Computed values

Crystal, Space group, Case, Theory, Remark, Result, experiment
C₂F₆S, "P2₁/m, No. 11", under 1 GPa pressure, HSE06+D3(BJ), -, softest optical mode frequency at q = 0 (negative if unstable) 25.01 cm⁻¹, -
Sc3RhNi2, P4/mmm, -, DFT (PBEsol), -, softest optical mode frequency at q = 0 (negative if unstable) 94.83 cm⁻¹, -
HfSrN₂, "P4/nmm, No. 129", -, DFT (PBEsol), -, softest optical mode frequency at q = 0 (negative if unstable) 75.64 cm⁻¹; isotropic average of the lattice thermal conductivity tensor at 300 K 6.146 W/(m K); κ_lat ⊥ c at 300 K 6.449 W/(m K); κph ∥ c at 300 K 5.541 W/(m K); direction-averaged lattice contribution to the thermal conductivity at 300 K with every element isotopically pure 6.162 W/(m K), -
SrCu2Te2, I4/mmm, +1.2% uniaxial strain along [100], DFT (r2SCAN), -, softest optical mode frequency at q = 0 (negative if unstable) 10.21 cm⁻¹, -
InSiS₃, "P3̄1m, No. 162", -, rVV10, -, softest optical mode frequency at q = 0 (negative if unstable) 47.53 cm⁻¹, -
BiLiSr, "P6₃/mmc, No. 194", -, MACE-MPA-0+D3(BJ) (machine-learned potential), -, softest optical mode frequency at q = 0 (negative if unstable) 40.20 cm⁻¹, -
Mn₃BeTe₄, "P3m1, No. 156", in the unit cell of BeCd₃Te₄, DFT (r2SCAN), -, softest optical mode frequency at q = 0 (negative if unstable) 31.39 cm⁻¹, -
CoV₃Hf₂, "R3̄m, No. 166", -, DFT (PBEsol), -, softest optical mode frequency at q = 0 (negative if unstable) 109.1 cm⁻¹, -
ordered W₀.₃₇₅Mo₀.₆₂₅, "C2, No. 5", -, PET-OMAD-S (machine-learned potential), -, softest optical mode frequency at q = 0 (negative if unstable) 131.6 cm⁻¹, -
Ni₂Sr₂OSe₂F₂, "I4/mmm, No. 139", under 12 GPa pressure, DFT (PBEsol), -, softest optical mode frequency at q = 0 (negative if unstable) 102.3 cm⁻¹, -
anti-ReO3 cuprous nitride, -, under uniaxial strain of +3% in the [111] direction, hybrid DFT (HSE06), -, softest optical mode frequency at q = 0 (negative if unstable) 96.75 cm⁻¹, -
half-Heusler FeTaSb, "F4̄3m, No. 216", +1.6% (111) biaxial strain, DFT (PBEsol), -, softest optical mode frequency at q = 0 (negative if unstable) 176.1 cm⁻¹; isotropic average of the lattice thermal conductivity tensor at 300 K 25.40 W/(m K); κ_lat ⊥ c at 300 K 25.39 W/(m K); κph ∥ c at 300 K 25.40 W/(m K); direction-averaged lattice contribution to the thermal conductivity at 300 K with every element isotopically pure 25.60 W/(m K), "unstrained FeTaSb (F-43m): thermal conductivity = 8.8 W/(m K) (polycrystal, 295 K, laser flash)"
GeTiO4, Cmmm, -, DFT (r2SCAN), doubtful: two programs disagree under PBEsol, softest optical mode frequency at q = 0 (negative if unstable) 118.7 cm⁻¹; isotropic average of the lattice thermal conductivity tensor at 300 K 20.30 W/(m K); direction-averaged lattice contribution to the thermal conductivity at 300 K with every element isotopically pure 20.64 W/(m K), -
Cs2ThCl4IBr, Cm, -, hybrid DFT (HSE06), -, softest optical mode frequency at q = 0 (negative if unstable) 18.82 cm⁻¹, -
La₃As₂S, "Immm, No. 71", -, DFT (PBEsol), -, softest optical mode frequency at q = 0 (negative if unstable) 90.72 cm⁻¹, -
α-gallium(III) nitride, -, "+2.25% shear, axes [11̄00] and [112̄0]", DFT (r2SCAN), -, softest optical mode frequency at q = 0 (negative if unstable) 141.3 cm⁻¹, -
ordered In₀.₈Al₀.₂Sb₀.₆P₀.₄, "Cm, No. 8", "ε_biax = +1% in the (001) plane, all other strains zero", DFT (r2SCAN), -, softest optical mode frequency at q = 0 (negative if unstable) 41.66 cm⁻¹, -
RbPtO6Cl, P312, -, DFT (PBEsol), -, softest optical mode frequency at q = 0 (negative if unstable) 65.35 cm⁻¹; mean clamped-ion dielectric constant 4.983; isotropically averaged refractive index n(λ → ∞) 2.232; ne − no -0.849, -
GaBaGeF, "P4/nmm, No. 129", -, SevenNet-0 (machine-learned potential), -, softest optical mode frequency at q = 0 (negative if unstable) 38.89 cm⁻¹, -
Ag₂Cs₃Cl, "P4/mmm, No. 123", -, DFT (PBEsol), -, softest optical mode frequency at q = 0 (negative if unstable) 29.63 cm⁻¹, -
SeOF2, Pca21, at 8 GPa, PET-OMAD-S+D3(BJ) (machine-learned potential), -, softest optical mode frequency at q = 0 (negative if unstable) 37.13 cm⁻¹, -
cadmium hafnate, "R3̄, No. 148", -, PET-OMAD-S (machine-learned potential), -, softest optical mode frequency at q = 0 (negative if unstable) 98.41 cm⁻¹, -
Cs4Na2Li2TeSe3, Fmm2, at 4.5 GPa, PET-OMat-S (machine-learned potential), -, softest optical mode frequency at q = 0 (negative if unstable) 50.47 cm⁻¹, -
magnesium silicon arsenide, "Pna2₁, No. 33", -, DFT (r2SCAN), -, softest optical mode frequency at q = 0 (negative if unstable) 66.22 cm⁻¹; mean clamped-ion dielectric constant 8.591; isotropically averaged refractive index n(λ → ∞) 2.931, -
ordered CaS₀.₇₅Se₀.₂₅, "Pm3̄m, No. 221", -, DFT (r2SCAN), -, softest optical mode frequency at q = 0 (negative if unstable) 103.0 cm⁻¹; isotropic average of the lattice thermal conductivity tensor at 300 K 14.59 W/(m K); direction-averaged lattice contribution to the thermal conductivity at 300 K with every element isotopically pure 15.29 W/(m K), -
magnesium gallium selenide, "R3̄m, No. 166", -, DFT-LDA, -, softest optical mode frequency at q = 0 (negative if unstable) 33.43 cm⁻¹, -
Tl2HSI, P4mm, -, PET-OMat-S (machine-learned potential), -, softest optical mode frequency at q = 0 (negative if unstable) 22.93 cm⁻¹, -
BaOCl, "C2/m, No. 12", -, rVV10, -, softest optical mode frequency at q = 0 (negative if unstable) 71.91 cm⁻¹, -
Pb₃Sn₂Si₃, "Cmm2, No. 35", +0.5% (001) biaxial strain, DFT (r2SCAN), -, softest optical mode frequency at q = 0 (negative if unstable) 17.39 cm⁻¹, -
hcp Pd, P63/mmc, -, SG4, -, softest optical mode frequency at q = 0 (negative if unstable) 73.21 cm⁻¹, -
Pb₂TeCl₂, "R3̄m, No. 166", -, optB88-vdW, -, softest optical mode frequency at q = 0 (negative if unstable) 40.13 cm⁻¹, -
Rb4GaI5, I4, -, DFT (r2SCAN), -, softest optical mode frequency at q = 0 (negative if unstable) 28.58 cm⁻¹; mean clamped-ion dielectric constant 3.062; isotropically averaged refractive index n(λ → ∞) 1.750; ne − no -0.017, -